Calculated properties

When Ca1 H1 Sb1 Zn1 (R3̄m) is calculated with hybrid DFT (HSE06), the volume per atom is 21.2 Å3/atom. When ordered Hf₀.₅Ti₀.₅NiSi (R3m) is calculated with DFT (r2SCAN), the volume per atom is 15.0 Å3/atom. When ordered GaP₀.₂As₀.₆Sb₀.₂ (Cm) is calculated with PET-OMAD-S+D3(BJ) (machine-learned potential), the volume per atom is 22.4 Å3/atom. We ran EAM (force field) on Co3 Fe1 Pd2 (P3̄m1) and found that its volume per atom is 12.7 Å3/atom. We ran DFT (r2SCAN) on As2 Rh2 Sr1 (I4/mmm) and found that its volume per atom is 19.9 Å3/atom. We ran hybrid DFT (HSE06) on C1 Ge3 Sn2 (Cm) and found that its volume per atom is 22.0 Å3/atom. We ran DFT (LDA) on Ag2 Cu1 In1 Se4 Ti1 (P4̄2m) and found that its volume per atom is 24.8 Å3/atom. We ran r2SCAN+rVV10 on Co1 Ti2 (I4/mcm) and found that its volume per atom is 14.6 Å3/atom. When Co1 Ti2 (Fd-3m) is measured, the volume is 12.70 Å³/atom (diffraction). When BaPd2Cd (Pmmn) is calculated with DFT (r2SCAN), the volume per atom is 25.6 Å3/atom. When SrPt3Ga2 (P6/mmm) is calculated with hybrid DFT (HSE06), the volume per atom is 18.4 Å3/atom. When ordered FeSc₂Si₀.₅Ge₁.₅ (Cm) is calculated with DFT (r2SCAN), the volume per atom is 17.3 Å3/atom. When Pt4 Si1 (P4/nmm) is calculated with DFT (r2SCAN), the volume per atom is 15.4 Å3/atom.